Calculated properties

Compound, Space group, System, Theory, Remark, Top optical phonon [cm-1], experiment
Cr5Ti, C2/m, -, GGA-PBEsol, without LO-TO splitting, 361, -
Li3NbS4, P-43m, -, GGA-PBEsol, without LO-TO splitting, 482, -
AlAuI4, I-4, -, GGA-PBEsol, without LO-TO splitting, 322, -
HgPb2S4Zn, P3m1, lattice parameters set to Cd2HgZnS4 values, GGA-PBEsol, without LO-TO splitting, 358, -
ordered Sn0.25Si0.75, Cmcm, -, r²SCAN, without LO-TO splitting, 477, -
AlGa2In2Sb5, R3m, -, MACE-MPA-0 (machine-learned potential), without LO-TO splitting, 283, -
BiIr2SbZr2, P-4m2, -, optB88-vdW, without LO-TO splitting, 214, -
ScOF (scandium oxide fluoride), Pnma, -, PET-OMAD-S (machine-learned potential), without LO-TO splitting, 635, -
GaHfMgZn, Pmmm, "ε_biax = +2.25% in the (010) plane, all other strains zero", HSE, without LO-TO splitting, 278, -
Nb2WZr, P4/mmm, -, GGA-PBEsol, without LO-TO splitting, 220, -
BiIn, P4/mmm, -, GGA-PBEsol, without LO-TO splitting, 81, -
C4Sn2TiZr, P3m1, -, r²SCAN, without LO-TO splitting, 729, -
MgZn4SeTe4, R3m, -, r²SCAN, without LO-TO splitting, 295, -
AsHgI3Zn2, Pm, +2.4% (010) biaxial strain, GGA-PBEsol, without LO-TO splitting, 251, -
AlGeMo6, Pm-3, -, GGA-PBEsol, without LO-TO splitting, 351, -
CaCuLaNi, Amm2, -, r²SCAN, without LO-TO splitting, 178, -
MgCd3Se4, R3m, -, r²SCAN, without LO-TO splitting, 297, -
AsBa2Cl2SbSr2, P2/m, -, HSE, without LO-TO splitting, 152, -
As2GaIn3P2, Amm2, strained +1.12% in shear between [100] and [010], GGA-PBEsol, doubtful: the differences between the cells may be largely numerical noise or rounding; without LO-TO splitting, 324, -
H4SeY2, R-3m, -, HSEsol, without LO-TO splitting, 1255, -
In3Ga2Al2As7, R3m, -, PET-OMat-S+D3(BJ) (machine-learned potential), without LO-TO splitting, 366, -
BrHSTl2, P2_1/m, "ε_[100] = +1%, uniaxial", GGA-PBEsol, without LO-TO splitting, 2480, -
HOSeY, P2_1/m, "ε_biax = -4.5% in the (001) plane, all other strains zero", GGA-PBEsol, without LO-TO splitting, 3440, -
θ-aluminum(III) oxide, -, -, GGA-PBEsol, without LO-TO splitting, 816, "Al2O3 (corundum, R-3c): highest zone-centre phonon = 751 cm⁻¹ (ceramic, Raman backscattering)"